Computed values

PBEsol predicts that Cu4MnS5 (space group I-4, No. 82) (biaxial ε_∥ = +2%, (001) plane) has a lattice constant a of 8.279 Å, a lattice constant c of 4.994 Å, a density of 4.555 g/cm³, a mean distance to the nearest neighbour of 2.179 Å, a shortest distance from S to its first shell of neighbours of 2.132 Å and a longest distance from S to its first shell of neighbours of 2.272 Å.
SevenNet-0 (machine-learned potential) predicts that GaNb6Ni (space group Pm-3, No. 200) has a lowest optical phonon at the zone centre (negative if imaginary) of 92.11 cm⁻¹.
r²SCAN gives CaFe4LaSi4 (space group P4/mmm, No. 123) a bulk modulus of 109 GPa.
HSE06 predicts that FeCo2Ga3 (space group P4/mmm) (remark: doubtful: the cell isn't fully relaxed) has a formation energy of -0.08 eV/atom.
HSE06 gives ScZn3AlO6 (space group R3m) (-2.25% biaxial strain in the (11-20) plane) a calculated band gap of 3.91 eV.
r²SCAN gives weberite-type Gd3NbO7 (space group C2221, No. 20) ([010]–[100] shear strain: +1.5%) a net magnetic moment of 1.91 μB/atom.
DD-RSH-CAM predicts that AgAlSe2 (space group P-4m2, No. 115) has a calculated band gap of 2.09 eV. Experiment gives AgAlSe2 (I-42d) a band gap of 2.55 eV.
HSE06+D3 predicts that S3Zr (space group Cmcm, No. 63) (+1.5% strain applied along the [001] axis) has a longest distance from Zr to its first shell of neighbours of 2.710 Å and a mean transverse strain of -0.373 %.
BLYP gives Pd2Sn3 (space group P63/mmc, No. 194) a density of states within about 0.2 eV of the Fermi level of 0.353 states/eV per atom.
TPSSh gives Ba2SrCaSe3S (space group C2/m) (C2/m order with 50% unlike pairs) a calculated band gap of 2.68 eV.
PET-MAD-S 1.6+D3(BJ) (machine-learned potential) predicts that C5H4N2O3S2 (space group P-1) (at 2 GPa) has a volume of 10.0 Å³/atom. When C5H4N2O3S2 (P-1) at ambient pressure is measured, the volume is 11.38 Å³/atom (293 K, diffraction).
PBEsol predicts that Ba3SrMg4 (space group P4/mmm) (+1.5% uniaxial strain along [001]) has a density of states within about 0.2 eV of the Fermi level of 0.852 states/eV per atom and a uniaxial stress, positive in tension of 0.072 GPa.